Simulation summary

Q: What does HSE give for Cu2ZnSnS4 (space group I-4)?
A: The computed widest band gap in the vicinity of the Fermi level is 1.352 eV and the computed highest occupied to lowest unoccupied eigenvalue gap is 1.352 eV.

Q: What does HSE give for a Sb dopant on a S site in Pt3Cs2S4 (space group Fmmm) (1 in 16)?
A: The computed widest band gap in the vicinity of the Fermi level is 1.575 eV, the computed highest occupied to lowest unoccupied eigenvalue gap is 0.745 eV, the net μ_spin per cell is 1 Bohr magnetons and the largest local spin magnetic moment μ_spin is 0.173 Bohr magnetons.

Task: estimate the HSE result for NbS3-I (space group P-1).
Answer: computed widest band gap in the vicinity of the Fermi level 1.092 eV and computed highest occupied to lowest unoccupied eigenvalue gap 1.092 eV
As measured, NbS3 (P-1) has a band gap of 1.0 eV (photoconduction edge).

Q: What does HSE give for an Ir dopant on a Si site in Si2CN4 (space group Aea2) (12.5% Ir)?
A: The computed widest band gap in the vicinity of the Fermi level is 1.684 eV, the computed highest occupied to lowest unoccupied eigenvalue gap is 1.684 eV, the net μ_spin per cell is 1 Bohr magnetons and the largest local spin magnetic moment μ_spin is 0.426 Bohr magnetons.

Task: estimate the revM11 result for GeSi7 (space group P2/c).
Answer: computed widest band gap in the vicinity of the Fermi level 4.754 eV and computed highest occupied to lowest unoccupied eigenvalue gap 4.754 eV

Task: estimate the HSE result for a neutral native Te interstitial in Pb2SeTe (space group Pmm2) (32-atom cell).
Answer: computed widest band gap in the vicinity of the Fermi level 0.737 eV and computed highest occupied to lowest unoccupied eigenvalue gap 0.737 eV
As measured, undoped PbSe0.5Te0.5 (alloy, Fm-3m) has a band gap of 0.3 eV (300 K, optical gap).

Q: What does HSE give for an I dopant on a Te site (site 1 of 3) in Ca6SeTe5 (space group C2/m) (1 in 20)?
A: The computed widest band gap in the vicinity of the Fermi level is 2.410 eV and the computed highest occupied to lowest unoccupied eigenvalue gap is 0.000 eV.

Q: What does HSE give for Ga2Al3N5 (space group C2/m)?
A: The computed widest band gap in the vicinity of the Fermi level is 3.874 eV and the computed highest occupied to lowest unoccupied eigenvalue gap is 3.874 eV.
In experiments on Ga2Al3N5 (alloy, P63mc), the band gap is 5.0 eV (film, 10 K, band-edge photoluminescence peak).

Task: estimate the HSE result for Al substituting for Zn in Cu2ZnSiSSe3 (space group Cm) (1 in 4).
Answer: computed widest band gap in the vicinity of the Fermi level 1.439 eV and computed highest occupied to lowest unoccupied eigenvalue gap 0.000 eV

Q: What does r²SCAN give for a neutral missing O atom in PbB2ZrO6 (space group R-3) (30-atom cell)?
A: The computed widest band gap in the vicinity of the Fermi level is 2.400 eV and the computed highest occupied to lowest unoccupied eigenvalue gap is 2.400 eV.

Task: estimate the GGA-PBEsol result for a neutral missing Ac atom in Ac2MgO4 (space group I4/mmm) (35-atom cell) (remark: doubtful: the moment doesn't fit the electron count, so bands are partly filled on this k-mesh).
Answer: computed widest band gap in the vicinity of the Fermi level 3.266 eV and computed highest occupied to lowest unoccupied eigenvalue gap 0.000 eV

Task: estimate the GGA-PBEsol result for ZnCd3MgTe5 (space group Cm).
Answer: computed widest band gap in the vicinity of the Fermi level 0.842 eV and computed highest occupied to lowest unoccupied eigenvalue gap 0.842 eV

Task: estimate the LAK result for Pb substituting for Si (site 1 of 2) in 4H-SiC (space group P63mc) (1 in 36).
Answer: computed widest band gap in the vicinity of the Fermi level 2.873 eV and computed highest occupied to lowest unoccupied eigenvalue gap 2.873 eV
Measurements on undoped SiC (4H, P63mc) find a band gap of 3.26 eV (indirect).

Q: What does DD-PBE0 give for a neutral Se-on-S antisite defect (site 2 of 4) in Pb4S3Se (space group P-1) (32-atom cell)?
A: The computed widest band gap in the vicinity of the Fermi level is 0.658 eV and the computed highest occupied to lowest unoccupied eigenvalue gap is 0.658 eV.

Q: What does PBE0 give for a Bi dopant on a Mn site in SnMnCs2Te4 (space group P-1) (1 in 4) (remark: doubtful: the moment doesn't fit the electron count, so bands are partly filled on this k-mesh)?
A: The computed widest band gap in the vicinity of the Fermi level is 1.375 eV, the computed highest occupied to lowest unoccupied eigenvalue gap is 0.000 eV, the net μ_spin per cell is 15 Bohr magnetons and the largest local spin magnetic moment μ_spin is 4.480 Bohr magnetons.

Q: What does HSE give for a Bi dopant on a Sn site in ZrSn2F8 (space group C2/m) (1 in 6) (remark: doubtful)?
A: The computed widest band gap in the vicinity of the Fermi level is 2.194 eV.